Simulation summary

r²SCAN gives AuMgPt$_{2}$ (I4/mmm, tetragonal) a permittivity at 633 nm (ε1) of -7.2 and a permittivity at 633 nm (ε2) of 16. r²SCAN predicts that Mg5AgAu4 (P4/mmm) has a resistivity times mean free path along worst axis of 10.7 ×10⁻¹⁶ Ω m². r2SCAN+rVV10 gives Bi$_{2}$LaY (R$\bar{3}$m, rhombohedral) an absorption of a small sphere in water (400 to 700 nm) of 11 μm²/μm³ and an absorption of a small sphere in water (700 to 1350 nm) of 4.4 μm²/μm³. r2SCAN shifted to the HSE06 gap predicts that Ac$_{2}$HN$_{3}$Ti (Immm, orthorhombic) has a calculated onset above band gap of 0.01 eV, an onset of direct absorption at 10 per μm of 1.94 eV, a direct absorption at 589 nm of 13 per μm and an efficiency of an ideal solar cell 0.5 μm thick by direct absorption of 22.6 %. r²SCAN gives F$_{5}$ORb$_{3}$Ru (I4mm, tetragonal) an electron mass (in the ab plane) of 19 m_e. r2SCAN+rVV10 gives AsI$_{2}$SbSr$_{4}$ (P2/m, monoclinic) a hole mass (along b) of 0.41 m_e, a hole mass (at 10° from [101]) of 3.8 m_e and a hole mass (at 11° from [10−1]) of 14 m_e. r2SCAN+U predicts that CaBi2FeO6 (R3) has a mean Bader charge (Ca) of 1.58 e, a mean Bader charge (Bi) of 2.02 e, a mean Bader charge (Fe) of 1.90 e and a mean Bader charge (O) of -1.25 e. r²SCAN predicts that La$_{2}$PtRh$_{3}$Sn$_{4}$ (P$\bar{4}$m2, tetragonal) has a calculated band gap of 0.00 eV. r²SCAN predicts that Cr4Mn (I4/m) has a states at the Fermi level per eV per atom of its element (Cr 3d) of 0.44 and a states at the Fermi level per eV per atom of its element (Mn 3d) of 0.54. r²SCAN predicts that Sr2Ag12In5 (R-3m) has a colour CIELAB (L*) of 90, a colour CIELAB (a*) of 0.00, a colour CIELAB (b*) of 10 and a colour CIELAB (C*) of 10. r2SCAN+rVV10 shifted to the HSE06 gap predicts that CsRbSn2Sb2 (P3m1) has a calculated onset above band gap of 0.22 eV, an onset of direct absorption at 10 per μm of 1.89 eV, a direct absorption at 589 nm of 23 per μm and an efficiency of an ideal solar cell 0.5 μm thick by direct absorption of 16.9 %. r²SCAN predicts that Ga$_{2}$Pt$_{4}$Zn$_{5}$ (P2/m, monoclinic) has an energy of formation of -0.48 eV/atom. HSE06 gives Cs$_{6}$NpO$_{6}$ (R$\bar{3}$, rhombohedral) a calculated band gap of 3.45 eV. HSE06 predicts that Sr3Ti5O12 (C2/c) has a sizes of the largest moments within atomic spheres (Ti) of 0.70 μB. r2SCAN+rVV10 gives Cl$_{2}$S$_{2}$Yb (P$\bar{1}$, triclinic) a nearest neighbours (S–S) of 1.93 Å and a nearest neighbours (Yb–Cl) of 2.74 Å. r²SCAN predicts that AgAlF$_{6}$Tl$_{2}$ (Fm$\bar{3}$m, cubic) has a mean electron mass of 0.58 m_e. r²SCAN predicts that AgGaO$_{8}$S$_{2}$ (C2/m, monoclinic) has a hole mass (at 2° from [10−1]) of 3.8 m_e, a hole mass (along b) of 5.6 m_e and a hole mass (at 7° from [101]) of 19 m_e. Experimentally, C8H5NiS5 (P21) has a volume of 14.36 Å³/atom (293 K, diffraction). r2SCAN+rVV10 predicts that C8H5NiS5 (P21) has a volume of 13.7 Å³/atom. r²SCAN gives AuIn$_{2}$Pd$_{9}$ (P4/mmm, tetragonal) a mean interband ε2 from 800 to 2500 nm of 51. r²SCAN gives GaHfPt (P$\bar{6}$2m, hexagonal) a unscreened plasma energy of free electrons of 3.36 eV, a least unscreened plasma energy over polarisations of 0.77 eV, a lowest plasmon of 15.83 eV, an interband onset of 0.31 eV, a sunlight absorbed by an opaque piece of 47 % and a daylight through a 10 nm film of 17 %. r²SCAN predicts that Cu$_{8}$MgSc$_{3}$ (P3m1, trigonal) has an energy of formation of -0.23 eV/atom. r2SCAN+rVV10 predicts that Ag$_{2}$Br$_{8}$KSb (P$\bar{1}$, triclinic) has a states at Fermi level with spin-orbit coupling of 0.32 per eV per atom. r2SCAN+rVV10 gives Ba$_{3}$Bi$_{4}$Pd$_{2}$ (C2/m, monoclinic) a resistivity times mean free path along worst axis of 317 ×10⁻¹⁶ Ω m². r²SCAN predicts that Mg7Zn2In2 (C2/m) has a plasma frequency of 5.69 eV, a rms Fermi velocity of 8.53 ×10⁵ m/s, a resistivity times mean free path of 14.0 ×10⁻¹⁶ Ω m², a lowest plasma frequency of 5.29 eV, a highest plasma frequency of 6.15 eV and a resistivity times mean free path along best axis of 12.5 ×10⁻¹⁶ Ω m².